1. parawollastonite-type CdSiO3: PBEsol volume 13 Å³ per atom [expt.: volume = 12.62 Å³/atom (293 K, diffraction)]
2. PbCd2SSe2 (P3m1): HSE06 calculated smallest direct gap 1.649 eV